Computed values

Task: estimate the SevenNet-0 (machine-learned potential) result for Li4CaCdSi2 [R-3m].
Answer: volume 17 Å³/atom

Task: estimate the DFT-PBEsol result for L12 Pt3Sn [Pm-3m].
Answer: volume 16 Å³/atom
When Pt3Sn (Pm-3m) is measured, the volume is 16.00 Å³/atom (diffraction).

Task: estimate the PET-OMat-S (machine-learned potential) result for KFeSe2 [C2/c].
Answer: volume 28 Å³/atom

Q: What does CHGNet 0.3.0 (machine-learned potential) give for InGa2As3 [I-4m2] (biaxial ε∥ = +0.8%, (001) plane)?
A: The volume is 26 Å³/atom.

Q: What does PET-OMat-S (machine-learned potential) give for Ti2Ni2GeSi3 [Pm]?
A: The volume is 14 Å³/atom.

Q: What does revPBE give for InSn [Pm-3m]?
A: The volume is 29 Å³/atom.

Task: estimate the GFN1-xTB (tight binding) result for SiSn [Fm-3m].
Answer: volume 20 Å³/atom

Q: What does MACE-MPA-0 (machine-learned potential) give for 2H-barium manganese trioxide [P6_3/mmc] (biaxial ε∥ = +0.75%, (0001) plane)?
A: The volume is 15 Å³/atom.
As measured, unstrained BaMnO3 (P63/mmc) has a volume of 13.54 Å³/atom (diffraction).

Task: estimate the DFT-PBE result for InCuO [Cmme].
Answer: volume 19 Å³/atom

Task: estimate the DFT (LDA) result for In3Ga2AlAs6 [Cm].
Answer: volume 25 Å³/atom

Q: What does MACE-MPA-0 (machine-learned potential) give for Lu2Sc2Si3 [P-6m2] (at p = 8 GPa)?
A: The volume is 23 Å³/atom.

Q: What does revPBE+D3(BJ) give for cubic perovskite lanthanum aluminum oxide (biaxial ε∥ = -1%, (001) plane)?
A: The volume is 11 Å³/atom.
Experimentally, unstrained LaAlO3 (Pm-3m) has a volume of 11.11 Å³/atom (diffraction).

Task: estimate the DFT-r2SCAN result for GaAlNAs [Pmm2].
Answer: volume 16 Å³/atom

Q: What does DFT-PBEsol give for Au2ZnSnSe4 [I-42m]?
A: The volume is 26 Å³/atom.

Q: What does MACE-MPA-0 (machine-learned potential) give for MnCoF4 [Cmmm] (-0.8% uniaxial strain along [100])?
A: The volume is 13 Å³/atom.

Q: What does RPBE give for hcp palladium?
A: The volume is 16 Å³/atom.
Experimentally, Pd (Fm-3m) has a volume of 14.71 Å³/atom (diffraction).